NiK$_2$P$_2$ (Pnma) by r2SCAN → computed energy band gap 1.34 eV
MnSe (Pnma) by PBE → E$_f$ -0.07 eV per atom [experiment: MnSe (Fm-3m): formation enthalpy = -172 kJ/mol, or -0.889 eV/atom]
Pb$_3$Pd$_9$Li$_8$ (R$\bar{3}$m) by r2SCAN → calculated density 8.52 g cm⁻³, cohesion energy 3.28 eV per atom, electronic density of states at the Fermi level N(E$_F$) 0.28 per eV per atom
AuAg$_2$Ba$_3$P$_3$ (Cmcm) by r2SCAN+rVV10 → calculated density 6.62 g cm⁻³, energy above the convex hull of competing phases 3 meV per atom, cohesion energy 3.99 eV per atom
In$_2$Cu$_2$BaSe$_5$ (P222$_1$) by HSEsol → computed energy band gap 1.25 eV
Fe2MoO6 (I4122) by PBE → volume per atom 39.3 Å³ per atom
Zr$_2$HfYN$_4$ (R3m) by r2SCAN → calculated density 8.42 g cm⁻³, energy above the convex hull of competing phases 25 meV per atom, cohesion energy 7.07 eV per atom, electronic density of states at the Fermi level N(E$_F$) 0.28 per eV per atom
Ba$_2$GeP$_2$ (P2$_1$/c) by HSE06 → computed energy band gap 0.94 eV
MnCs$_2$O$_3$ (C2) by r2SCAN+U (remark: the magnetic order is undecided) → net spin moment 0.50 μB per atom
Al$_2$YGe$_2$ (P$\bar{3}$m1) by r2SCAN → volume per atom 20.7 Å³ per atom [experiment: volume = 20.52 Å³/atom (diffraction)]
Tc$_2$BiNaO$_6$ (R3) by HSE06 → net spin moment 0.00 μB per atom
FeNiLiO$_3$ (C2) by r2SCAN+U → maximum on-site magnetic moment 3.96 μB, spontaneous magnetization 0.00 T, E(lowest non-FM order) − E(FM) -102 meV per magnetic atom
Fe$_3$Na$_2$O$_5$ (P1) by r2SCAN+U → E$_f$ -1.71 eV per atom
kappa-alumina by r2SCAN → volume per atom 9.0 Å³ per atom [experiment: volume = 8.97 Å³/atom (diffraction)]
BiLa$_2$O$_2$ (I4/mmm) by r2SCAN → calculated density 7.27 g cm⁻³, energy above the convex hull of competing phases -101 meV per atom, cohesion energy 6.09 eV per atom, electronic density of states at the Fermi level N(E$_F$) 0.15 per eV per atom
Cu3FeO4 (P21/m) by r2SCAN → net spin moment 0.00 μB per atom